At the r2SCAN+rVV10 level, a palladium substitutional on lithium in antifluorite lithium oxide (1 in 32) (remark: doubtful: the run may have ended in a false, metastable or unconverged electronic or spin state) shows a calculated largest spacing between adjacent energy levels near the Fermi level of 3.219 eV and a calculated energy gap between occupied and unoccupied states of 0.000 eV. In experiments on undoped Li2O (Fm-3m), the band gap is 8.0 eV.

At the SCAN0 level, Mg₂GeO₄ (magnesium orthogermanate) (#148) shows a calculated largest spacing between adjacent energy levels near the Fermi level of 6.268 eV and a calculated energy gap between occupied and unoccupied states of 6.268 eV. Experimentally, Mg2GeO4 (spinel, Fd-3m) has an optical gap of 5.1 eV (film, spectroscopic ellipsometry).

At the PBEsol+SOC level, Ti₂La₂SiO₉ (#12) shows a calculated largest spacing between adjacent energy levels near the Fermi level of 2.707 eV and a calculated energy gap between occupied and unoccupied states of 2.707 eV.

At the HSE level, neutral zinc on the germanium site in SnZnGe₂O₇ (#5) (33-atom cell) shows a calculated largest spacing between adjacent energy levels near the Fermi level of 1.836 eV, a calculated energy gap between occupied and unoccupied states of 1.836 eV, a total magnetic moment per cell of 2 μB and a largest single-site spin moment (m_max) of 0.827 μB.

At the HSEsol level, TiHf₂SiO₈ (#119) shows a calculated largest spacing between adjacent energy levels near the Fermi level of 5.409 eV and a calculated energy gap between occupied and unoccupied states of 5.409 eV.

According to RS-DDH, ZnCs₂P₂Se₆ (#2) has a calculated largest spacing between adjacent energy levels near the Fermi level of 3.141 eV and a calculated energy gap between occupied and unoccupied states of 3.141 eV.

According to HSE, the neutral arsenic vacancy (site 1 of 5) in Al₆GaP₂As₅ (#44) (28-atom cell) has a calculated largest spacing between adjacent energy levels near the Fermi level of 0.980 eV and a calculated energy gap between occupied and unoccupied states of 0.000 eV.

At the HSE level, PtSn₄Se₁₀ (#164) shows a calculated largest spacing between adjacent energy levels near the Fermi level of 0.483 eV and a calculated energy gap between occupied and unoccupied states of 0.483 eV.